DFT results

Compound & Space group & Case & experiment & Theory & Remark & Result \\
\hline
HfSiO$_{4}$ & C2/m & - & HfSiO4 (amorphous): band gap = 6.0 eV & hybrid DFT (HSE06) & - & computed electronic band gap 5.93 eV \\
hexagonal LiO & P6$_{3}$/mmc & -0.5% strain applied along the [11$\bar{2}$0] axis & unstrained LiO (P63/mmc): optical gap = 3.0 eV (powder, 295 K, UV/Vis diffuse reflectance) & GW (G0W0 from PBE) & - & computed electronic band gap 5.31 eV \\
cubic perovskite BaNbO3 & Pm-3m & - & a = 4.085 Å (perovskite, first of two samples, powder diffraction) & DFT-PBEsol & - & volumetric mass density 6.833 g/cc; mean nearest-neighbour (NN) spacing 2.206 angstrom; lattice parameter a 4.074 angstrom; ⟨d⟩ from the Ba site to its 12 NNs 2.881 angstrom \\
GaAlO$_{3}$ & R3c & - & - & rSCAN & doubtful: it includes the strain energy of another functional's geometry & enthalpy of formation -2.69 eV atom⁻¹ \\
Ba$_{2}$AgAuSb$_{2}$ & P$\bar{6}$m2 & - & - & DFT (LDA) & - & mean atomic volume 29.3 Å3/atom \\
HfTi5C2N2 & C2 & - & - & DFT (r2SCAN) & - & enthalpy of formation -1.21 eV atom⁻¹ \\
SnSeTe & - & two-dimensional crystal & - & DFT-PBEsol & - & lowest Γ-point phonon frequency excluding acoustic modes (imaginary reported as negative) 29.34 cm^-1 \\
CdPbSSe & R3m & - & - & DFT-PBEsol & - & lattice parameter a 4.067 angstrom; c-axis length 19.89 angstrom; volumetric mass density 7.528 g/cc; mean nearest-neighbour (NN) spacing 2.809 angstrom; minimum distance from Se to its nearest neighbors 2.832 angstrom; maximum distance from Se to its first-shell neighbors 3.002 angstrom \\
CuAu-ordered InGaSb2 & P-4m2 & - & - & DFT-PBE & - & lowest Γ-point phonon frequency excluding acoustic modes (imaginary reported as negative) 43.54 cm^-1 \\
CoAg$_{2}$Cu & P2/m & - & - & optB88-vdW & - & net magnetic moment μ 0.35 Bohr magnetons per atom \\
NbMo3Se8 & Pmm2 & -2.25% biaxial strain in the (001) plane, other dimensions held & - & r²SCAN+D3(BJ) & - & mean nearest-neighbour (NN) spacing 2.523 angstrom; minimum distance from Mo to its nearest neighbors 2.517 angstrom; maximum distance from Mo to its first-shell neighbors 2.533 angstrom \\
brunogeierite (Fe$_{2}$GeO$_{4}$) & - & - & ordered moment = 3 μB (for Fe, give or take 0.1, in a non-coplanar order with six propagation vectors, by neutron diffraction, on a single crystal) & DFT-PBE & - & DOS within ~0.4 eV of E$_{F}$ 0.453 states/eV per atom; electron spin polarization in an energy window around E$_{F}$ -98.86 %; highest spin magnetic moment among all atomic sites 3.710 Bohr magnetons \\
ReWS$_{2}$Se$_{2}$ & P3m1 & at p = 1.5 GPa & - & DFT (LDA) & - & mean atomic volume 17.6 Å3/atom \\
Hf$_{2}$Zr$_{2}$CN$_{3}$ & Imm2 & (010) biaxial strain, ε$_{∥}$ = +2%, ε$_{⊥}$ = 0 & - & PET-OMAD-S (machine-learned potential) & - & strain-induced change in total energy 17.06 meV per atom; mean in-plane normal stress in the tension-positive convention 11.01 GPa \\
L12 TiCo$_{3}$ & Pm$\bar{3}$m & - & a = 3.613 Å (cubic) & DFT-PBEsol & - & lattice parameter a 3.543 angstrom; volumetric mass density 8.391 g/cc; mean nearest-neighbour (NN) spacing 2.505 angstrom; minimum distance from Ti to its nearest neighbors 2.505 angstrom; maximum distance from Ti to its first-shell neighbors 2.505 angstrom \\
Zr$_{3}$Al & Pm$\bar{3}$m & - & - & MACE-MPA-0 (machine-learned potential) & - & polycrystalline P-wave velocity 5.472 km s⁻¹; S-wave velocity of the polycrystalline material 2.856 km s⁻¹; Debye temperature from elastic constants 344.9 K \\
cubic SrCl$_{2}$ & - & - & band gap = 7.5 eV (Cl K and L2) & HSE06@PBE & - & computed E$_{g}$ (direct) 6.813 eV \\
HfZr$_{3}$O$_{8}$ & C222 & - & - & DFT (r2SCAN) & - & lowest Γ-point phonon frequency excluding acoustic modes (imaginary reported as negative) 116.4 cm^-1; mean clamped-ion dielectric constant 4.059; static refractive index n(0) averaged over directions 2.015 \\
CoFe$_{3}$ & P4/mmm & - & - & MACE-MPA-0 (machine-learned potential) & without LO-TO splitting & ω$_{max}$(Γ) 252 cm^-1 \\
GeSn$_{2}$S$_{3}$Se$_{3}$ & - & two-dimensional crystal & - & DFT-PBE & doubtful & IP 6.29 eV \\
CaMnAsBr & Pmm2 & - & - & PET-OMat-S (machine-learned potential) & not the ground state & lowest Γ-point phonon frequency excluding acoustic modes (imaginary reported as negative) 21.37 cm^-1 \\
K$_{2}$ZnZrO$_{4}$ & F$\bar{4}$3m & - & - & DFT-PBE & - & enthalpy of formation -2.01 eV atom⁻¹ \\
wurtzite ZnO & P63mc & +1.5% uniaxial strain along [11-20] & - & Tersoff (force field) & - & strain-induced change in total energy 0.633 meV per atom; applied uniaxial stress (σ > 0 for tension) 0.786 GPa \\
ZnSiP$_{2}$ & P3m1 & - & - & DFT-PBE & - & lowest Γ-point phonon frequency excluding acoustic modes (imaginary reported as negative) 83.26 cm^-1 \\